With DFT (r2SCAN), we obtain for L10 MnGa (1 1 0) (P4/mmm) (3.8 Å film) a work function of 4.35 eV.
With DFT (PBE), we obtain for the (001) surface of AgAl3 (P2/c) (12.1 Å film) a surface energy of 0.75 J/m².
Calculations on Ni<sub>3</sub>Sn<sub>4</sub> (1 1 0) (C2/m) (11.4 Å film) with DFT (PBEsol) yield a work function of 4.48 eV.
Calculations on S<sub>F</sub> in B1 rubidium fluoride (1 in 16) with DFT (PBEsol) yield a lattice constant a of 5.689 Å, a mean distance from the doped site to its 6 nearest neighbours of 3.058 Å and a change in volume per atom of 4.352 %.
Calculations on a neutral Mo vacancy in TaMo (Cmmm) (32-atom cell, Ta-rich) with DFT (PBE) (remark: doubtful: it includes the strain energy of another functional's geometry) yield a defect formation energy of 3.47 eV.
Calculations on FeB-type hafnium monosilicide (1 0 0) (6.8 Å film) with DFT-LDA (remark: doubtful: it includes the strain energy of another functional's geometry) yield a surface energy of 2.85 J/m².
Calculations on a two-dimensional (2D) nanosheet of 1T-titanium diselenide (2 layers) with PBE+D3(BJ) yield a work function of 5.33 eV.
With HSE06@PBE, we obtain for hieratite (potassium hexafluorosilicate) a computed band gap of 9.44 eV. In experiments on K2SiF6 (Fm-3m), the optical gap is 9.6 eV (powder, 7.3 K, exciton peak in synchrotron VUV luminescence excitation spectrum).
Calculations on the V_Te× defect (next to 3 Nb) in WNbTe4 (P-6m2) (pure-element reservoirs, 24-atom supercell) with DFT-LDA (remark: doubtful: it includes the strain energy of another functional's geometry) yield a defect formation energy of 2.21 eV.
With DFT (PBE), we obtain for TiNbSi<sub>4</sub> (0 1 0) (Amm2) (3.5 Å film) a work function of 4.62 eV.
Calculations on body-centered cubic molybdenum (0 0 1) (9.5 Å film) with PET-OMat-S (machine-learned potential) yield a surface energy of 3.14 J/m². Experiment gives Mo (bcc, Im-3m) a mean surface energy of 2.2 J/m².
Calculations on a (010) surface slab of titanium digermanide (about 11 Å thick, with Si for the outermost Ge) with DFT (PBE) yield a density of states within about 0.2 eV of the Fermi level of 0.535 states/eV per atom.
With DFT (PBEsol), we obtain for Ca<sub>4</sub>Zr<sub>4</sub>S<sub>11</sub>O (P1) a computed band gap of 1.29 eV.
With HSE06@PBE, we obtain for a two-dimensional (2D) nanosheet of molybdenum trioxide-II (P2<sub>1</sub>/m) (2 layers) an electron affinity of 6.29 eV. As measured, MoO3 (Pnma) has an electron affinity of 6.4 eV.
With DFT (PBE), we obtain for a neutral Li interstitial in CdZn5O6 (P3m1) (36-atom cell) a largest shift of a host atom of 0.171 Å.
Calculations on V substituting for Ti in TiSnTe4 (P3m1) (1 in 4) with PBE+D3(BJ) yield a lattice constant a of 3.918 Å, a lattice constant c of 12.77 Å, a mean distance from the doped site to its 6 nearest neighbours of 2.761 Å and a change in volume per atom of -0.746 %.
With PET-OMat-S (machine-learned potential), we obtain for Mg<sub>2</sub>SnS<sub>3</sub> (P-3m1) a volume of 20.3 Å³ per atom.
Calculations on Sr<sub>2</sub>CoNiO<sub>5</sub> (P4/mmm) with SevenNet-0 (machine-learned potential) yield a shear modulus (Hill average) of 39.78 GPa, a Young's modulus (Hill average) of 105.2 GPa, an elastic constant C11 of 171.4 GPa, an elastic constant C12 of 34.09 GPa, an elastic constant C13 of 73.59 GPa and an elastic constant C33 of 201.4 GPa.
With DFT (PBE), we obtain for the (100) surface of CsPbBr3 (I4/mcm) (11.9 Å film) (remark: doubtful: it includes the strain energy of another functional's geometry) a surface energy of 0.13 J/m².
Calculations on a two-dimensional (2D) nanosheet of Sb<sub>4</sub>SSe<sub>5</sub> with hybrid DFT (HSE06) yield an ionization potential of 5.64 eV.
With WC, we obtain for YAuSn (P6<sub>3</sub>mc) a density of states within about 0.4 eV of the Fermi level of 0.229 states/eV per atom.
With DFT (PBEsol), we obtain for As<sub>S</sub> (next to 3 Sc) in a sheet of Sc<sub>2</sub>Ge<sub>2</sub>S<sub>5</sub> (1 in 20) (remark: doubtful: the moment doesn't fit the electron count, so bands are partly filled on this k-mesh) a computed widest gap near the Fermi level of 0.758 eV and a computed gap between filled and empty levels of 0.000 eV.
With optB88-vdW, we obtain for a sheet of HfZr2TiSe8 (P2/m) (2 layers) an electron affinity of 5.52 eV.
With DFT (PBE), we obtain for the (001) surface of rock-salt TiN (Fm-3m) (12.7 Å film) a surface energy of 1.19 J/m².